DFT results

- chalcopyrite copper thiogallate: HSE volume 18.9 Å³/atom [measured: volume = 18.72 Å³/atom (diffraction)]
- Na3Ba3P2Bi (space group P-62m), at 3 GPa: vdW-DF3-opt2 volume 28.0 Å³/atom